With hybrid DFT (HSE06), we obtain for MnGa2S4 in I-4 a computed least direct gap of 3.52 eV and a computed band gap with spin-orbit coupling of 3.51 eV. In the lab, it shows a band gap of 3.47 eV (single crystal, in the basal plane, spectroscopic ellipsometry) and a band gap of 3.75 eV (single crystal, along c, spectroscopic ellipsometry).
Calculations on Sr4HfO6 in R-3c with hybrid DFT (HSE06) yield a computed least direct gap of 5.37 eV.